formula & symmetry & case & theory & remark & result & measured \\
\hline
vacancy-ordered double perovskite Cl$_6$Cs$_2$Pt & - & - & r2SCAN meta-GGA & - & mean electronic dielectric constant ε$_∞$ 2.996; zero-frequency electronic refractive index (directional average) 1.731; extraordinary minus ordinary refractive index 0.000 & refractive index = 1.757 (cubic I1_1, at 589 nm) \\
In$_4$PSb$_3$ & P$\bar{4}$3m, No. 215 & - & DFT-LDA & doubtful & v$_t$ (polycrystal) 1.838 km/s; θ$_D$ from the mean sound velocity 194.6 K & - \\
Na4OBr2 & I4/mmm & - & DFT-LDA & - & lattice parameter along the a axis 4.399 Å; c 14.51 Å & a = 4.521, c = 14.908 Å (X-ray diffraction) \\
AlHf & P$\bar{6}$m2, No. 187 & - & RPBE & doubtful: it includes the strain energy of another functional's geometry & E$_f$ -0.19 eV/atom & AlHf (Cmcm): formation enthalpy = -79.79 kJ/mol, or -0.4135 eV/atom (direct synthesis calorimetry) \\
Ga$_4$STe$_3$ & P3m1, No. 156 & As$_{Te}$ (site 3 of 3), 8.33% As & PBE+D3(BJ) & doubtful: the moment doesn't fit the electron count, so bands are partly filled on this k-mesh & net spin magnetisation per cell 0.552 μB; largest on-site spin moment 0.032 μB & - \\
GaInSb$_2$ & P1, No. 1 & neutral Ga$_{Sb}$ (next to 3 Ga and 1 In), 36-atom cell, from the pure elements & SevenNet-0 (machine-learned potential) & - & energy of formation 0.67 eV & - \\
W2Mo2SSe7 & Pm & neutral Mo vacancy (next to 6 Se), 24-atom cell & HSE06 hybrid DFT & - & theoretical energy gap between occupied and unoccupied states 0.076 eV & - \\
Ni2MnFe & P4/mmm & - & DFT (PBE) & doubtful & magnetic moment per atom 1.88 μ_B/atom & - \\